Calculated properties

| Compound | Space group | Functional | Theoretical electronic band gap [eV] | experiment |
|---|---|---|---|---|
| tetragonal TlInSe2 | I4/mcm | hybrid DFT (HSE06) | 1.24 | band gap = 1.12 eV (thermal gap from electrical transport) |